AlPd3 (R-3m, #166) by DFT-r2SCAN => length of lattice vector a 5.478 Å, lattice constant c 6.702 Å, density ρ 9.904 g/cm³, mean nearest-neighbor separation 2.737 Å, mean bond length at the Al site for 12-fold coordination 2.738 Å
La3In2 (Immm) by DFT-r2SCAN => length of lattice vector a 5.328 Å, unit-cell parameter b 7.440 Å, lattice constant c 8.125 Å, density ρ 6.665 g/cm³, mean nearest-neighbor separation 3.135 Å, distance from indium to the closest atom in its first coordination shell 2.958 Å
InHf3 (Pm-3n, #223), 6 GPa by DFT-r2SCAN => length of lattice vector a 5.484 Å, density ρ 13.09 g/cm³, mean nearest-neighbor separation 2.823 Å, ⟨dNN⟩ (Hf site, 14-fold coordination) 3.187 Å
PbSi3CGe3 (Pmm2, #25), (100) in-plane biaxial strain of +3.6% by DFT-r2SCAN => length of lattice vector a 3.839 Å, unit-cell parameter b 7.901 Å, lattice constant c 5.682 Å, density ρ 5.024 g/cm³, mean nearest-neighbor separation 2.224 Å, distance from carbon to the closest atom in its first coordination shell 1.930 Å
CuAgHgSnS4 (I-4) by DFT-r2SCAN => length of lattice vector a 5.737 Å, lattice constant c 11.15 Å, density ρ 5.604 g/cm³, mean nearest-neighbor separation 2.378 Å, distance from tin to the closest atom in its first coordination shell 2.439 Å, longest Sn–X distance (X = first-shell neighbor) 2.439 Å
B2NP (I-42d, #122) by DFT-r2SCAN => length of lattice vector a 4.116 Å, lattice constant c 8.120 Å, density ρ 3.215 g/cm³, mean nearest-neighbor separation 1.714 Å
LiSrP (P-6m2) by DFT-HSE06 => length of lattice vector a 4.272 Å, lattice constant c 4.240 Å, density ρ 3.110 g/cm³, mean nearest-neighbor separation 2.729 Å, distance from strontium to the closest atom in its first coordination shell 3.253 Å, longest Sr–X distance (X = first-shell neighbor) 3.253 Å
MoFe3Si2 (P4/mmm) by DFT-r2SCAN => length of lattice vector a 2.715 Å, lattice constant c 8.961 Å, density ρ 8.038 g/cm³, mean nearest-neighbor separation 2.382 Å, distance from molybdenum to the closest atom in its first coordination shell 2.617 Å, longest Mo–X distance (X = first-shell neighbor) 2.715 Å
B2 RuV by DFT-r2SCAN => length of lattice vector a 2.986 Å, density ρ 9.479 g/cm³, mean nearest-neighbor separation 2.586 Å, distance from vanadium to the closest atom in its first coordination shell 2.586 Å, longest V–X distance (X = first-shell neighbor) 2.586 Å; vs measured: a = 3 Å (diffraction)
IrLiRb2Br6 (P-3m1, #164), (11-20) in-plane biaxial strain of -1.2% by DFT-r2SCAN => length of lattice vector a 7.340 Å, lattice constant c 6.365 Å, density ρ 4.709 g/cm³, mean nearest-neighbor separation 2.742 Å, distance from bromine to the closest atom in its first coordination shell 2.509 Å, longest Br–X distance (X = first-shell neighbor) 2.684 Å
InGa2AlAs4 (Pmm2), +1.6% biaxial strain in the (001) plane by DFT-HSE06 => length of lattice vector a 4.151 Å, unit-cell parameter b 4.154 Å, lattice constant c 11.44 Å, density ρ 4.892 g/cm³, mean nearest-neighbor separation 2.503 Å, distance from arsenic to the closest atom in its first coordination shell 2.478 Å
IrZrP (P-62m, #189) by DFT-PBEsol => length of lattice vector a 6.375 Å, lattice constant c 3.879 Å, density ρ 11.47 g/cm³, mean nearest-neighbor separation 2.495 Å